Computed values

At the hybrid DFT (HSE06) level, InGa3N3As in Cm (+3% biaxial strain parallel to (010)) shows a calculated band gap of 0.00 eV.
According to HISS, InTaO4 in I41/a (fixed BiTaO4 cell) (remark: without LO-TO splitting) has a top optical phonon of 773 cm⁻¹. As measured, unstrained InTaO4 (P2/c) has a highest zone-centre phonon of 829 cm⁻¹ (powder, Raman scattering).
According to DFT (PBEsol), Hf3ZrSb2 in C2/m has a density of states within about 0.4 eV of the Fermi level of 0.632 states/eV per atom and an energy of mixing from Zr2Sb and Hf2Sb in the I4/mmm structure of 13.48 meV/atom.
At the mBEEF level, HfRuIrIn in F-43m shows a density of states within about 0.2 eV of the Fermi level of 0.099 states/eV per atom.
According to DFT (PBEsol), MoSiGe in P3212 has a volume of 14.0 Å³ per atom.
At the PBEsol+DMFT level, BaNiPF in P4/nmm (+1.6% biaxial strain in the (001) plane) shows a largest lasting moment of a d shell in the paramagnet of 0.037 μB, a largest instantaneous moment of a d shell of 0.917 μB and a mass enhancement of the quasiparticles of 1.117.
At the DD-r2SCANH level, LiZrRuBi in F-43m (fixed LiZrRuSb cell) shows a calculated band gap of 1.43 eV.
At the SOGGA11 level, SrCd5 in P6/mmm (remark: doubtful: it relaxed to a cell whose proportions differ from the given one's by over 8%) shows a volume of 29.0 Å³ per atom.